Computed values

DFT-r2SCAN gives Mn2H3 in P-3m1 a mean atomic volume of 7 Å^3/atom.
DFT-r2SCAN predicts that BaSrIrH5 in P-4m2, No. 115 has a mean atomic volume of 15 Å^3/atom.
DFT-r2SCAN predicts that AgPd3S4 in Pm-3n has a mean atomic volume of 18 Å^3/atom.
r²SCAN+rVV10 gives TlAlAs2O6 in P312, No. 149 a mean atomic volume of 14 Å^3/atom.
DFT-r2SCAN predicts that ScIn5 in Fmmm has a mean atomic volume of 24 Å^3/atom.
DFT-PBE predicts that NbB3C3 in Pm-3n, No. 223 has a mean atomic volume of 8 Å^3/atom.
r²SCAN+rVV10 predicts that WS4 in Cm, No. 8 (NSP calculation) has a mean atomic volume of 21 Å^3/atom.
r²SCAN+rVV10 predicts that RbSbO3 in Pn-3, No. 201 has a mean atomic volume of 15 Å^3/atom.
DFT-r2SCAN gives U4HfN5 in I4/mmm, No. 139 a mean atomic volume of 14 Å^3/atom.
r²SCAN+rVV10 predicts that zirconium tetrachloride (ZrCl4) in Pca2_1, No. 29 has a mean atomic volume of 27 Å^3/atom. In the lab, ZrCl4 (P2/c) shows a volume of 27.82 Å³/atom (diffraction).
DFT-PBE predicts that Ge2SiO6 in C2 has a mean atomic volume of 14 Å^3/atom.
HSEsol gives CuSiB6 in Cmce a mean atomic volume of 9 Å^3/atom.